Computed values

When SiO2 (amorphous) is measured, the electron mass is 0.5 m_e (film, tunnelling effective mass, thermally grown thin oxide, Fowler-Nordheim tunnelling). GLLB-SC predicts that SiO2 [C2/c, No. 15] (-4.5% [010] uniaxial strain) has an average electron effective mass of 0.57 m_e.
PBE gives NdV8Pd4 [I4/mmm] a lattice constant a of 8.844 Å and a unit-cell parameter c of 5.269 Å.
optB88-vdW gives MgHgTe10 [C2/m, No. 12] (at 2 gigapascals) a density of electronic states g(E) within roughly 0.4 eV on either side of the Fermi level of 0.357 states/eV per atom.
Measurements on MgZnO2 (alloy, P63mc) find a band gap of 4.5 eV (film). LDA gives MgZnO2 [P3m1, No. 156] (-1% equibiaxial strain in (0001)) a calculated electronic band gap of 1.5 eV.
PBEsol predicts that Sr3HfTi2O9 [P4/mmm, No. 123] (-1.6% equibiaxial strain in (110)) has an energy difference ΔE with respect to the unstrained lattice of 7.882 meV per atom and an average in-plane stress (tensile positive) of -6.208 GPa.
PBE predicts that a sheet of WPt2Te6 (remark: doubtful) has a WF of 3.9 eV.
When unstrained SrMn2As2 (trigonal CaAl2Si2-type, P-3m1) is measured, the ordered moment is 3.6 μB (for Mn, neutron diffraction). BLYP predicts that SrMn2As2 [P-3m1, No. 164] (+0.8% equibiaxial strain in (0001)) has a max. atomic spin moment ms of 3.964 Bohr magnetons.
PBE predicts that GeHfO4 [Cmmm, No. 65] (-2.4% [001] uniaxial strain) has an energy difference ΔE with respect to the unstrained lattice of 7.478 meV per atom and a σ (uniaxial, tension positive) of -8.804 GPa.